Simulation summary

We ran PBE0@PBE on an atomically thin sheet of orthorhombic germanium monosulfide (Pnma) (2 layers) and found that its electron affinity is 2.86 eV. In the lab, GeS (Pnma) shows an electron affinity of 4.11 eV (photoemission ionisation energy minus band gap).